Calculations on gallium(III) antimonide-I (+1% uniaxial strain along [111]) with MACE-MPA-0 (machine-learned potential) yield a volume of 30.0 Å³/atom. Calculations on Ba2MnNiO6 in P4/mmm, #123 with DFT (PBE) yield a volume of 12.5 Å³/atom. With rev-vdW-DF2, we obtain for HfO4Sn in Cmmm, #65 (+2% uniaxial strain along [100]) a volume of 12.8 Å³/atom. Calculations on Cs3Na2Cl5 in P4/mmm with PET-MAD-S 1.6 (machine-learned potential) yield a volume of 29.7 Å³/atom. Calculations on Mn2NNi2 in Cmmm, #65 (at 12 GPa) with MACE-MPA-0 (machine-learned potential) yield a volume of 10.2 Å³/atom. With GFN1-xTB (tight binding), we obtain for B4NP2As in Amm2 (at 8 GPa) a volume of 10.4 Å³/atom. Calculations on cadmium diarsenide in I4122, #98 (-1% biaxial strain in the (001) plane) with DFT-LDA yield a volume of 23.8 Å³/atom. Calculations on CGe2SnZr2 in I-4m2, #119 (-4.5% biaxial strain in the (001) plane) with DFT (PBEsol) yield a volume of 22.8 Å³/atom. With GFN1-xTB (tight binding), we obtain for As3B6NP2 in P3m1, #156 a volume of 11.6 Å³/atom. With DFT-LDA, we obtain for GaInPSb in Pmm2, #25 (-2.4% biaxial strain in the (001) plane) a volume of 25.4 Å³/atom. In experiments on BaRuO3 (R-3m), the volume is 13.78 Å³/atom (diffraction). Calculations on cubic perovskite barium ruthenium trioxide with MACE-MPA-0 (machine-learned potential) yield a volume of 13.4 Å³/atom. Experimentally, HfO2 (Pbca) has a volume of 11.04 Å³/atom (diffraction). Calculations on antipolar orthorhombic hafnium(IV) oxide with DFT (PBEsol) yield a volume of 11.3 Å³/atom. Calculations on Cd4SSe2Te in Cm, #8 with DFT (PBEsol) yield a volume of 28.7 Å³/atom. Calculations on PtRu2 in P-3m1, #164 with PET-OMat-S (machine-learned potential) yield a volume of 14.4 Å³/atom. With PET-OMat-S (machine-learned potential), we obtain for La3ScAg4 in Im-3m a volume of 26.3 Å³/atom. Calculations on CoGe2IrMn2 in P-6m2, #187 with DFT (PBEsol) yield a volume of 12.8 Å³/atom. Calculations on Al2O7Zr2 in C2/m, #12 (at 12 GPa) with r2SCAN meta-GGA yield a volume of 11.4 Å³/atom. Measurements on unstrained Ag3VO4 (C2/c) find a volume of 14.58 Å³/atom (100 K, diffraction). Calculations on alpha-silver orthovanadate (+3% biaxial strain in the (001) plane) with revTPSS yield a volume of 14.6 Å³/atom. Calculations on PtSb4 in Ccce, #68 with DFT (PBE) yield a volume of 26.4 Å³/atom. With MACE-MPA-0 (machine-learned potential), we obtain for AsLaTe3 in P21/m, #11 (+3% uniaxial strain along [100]) (remark: doubtful: it relaxed to a cell whose proportions differ from the given one's by over 8%) a volume of 31.3 Å³/atom. Calculations on LaP2Ru2 in I4/mmm, #139 (+2.4% biaxial strain in the (110) plane) with LAK yield a volume of 19.1 Å³/atom. Calculations on CoNi6Tl14Zr9 in Fm-3m, #225 with DFT (PBE) yield a volume of 21.0 Å³/atom. In experiments on LiBr (Fm-3m), the volume is 20.81 Å³/atom (diffraction). With r2SCAN meta-GGA, we obtain for rock-salt lithium bromide a volume of 20.7 Å³/atom. With MACE-MPA-0+D3(BJ) (machine-learned potential), we obtain for Al4As5Ga in Imm2, #44 a volume of 22.8 Å³/atom.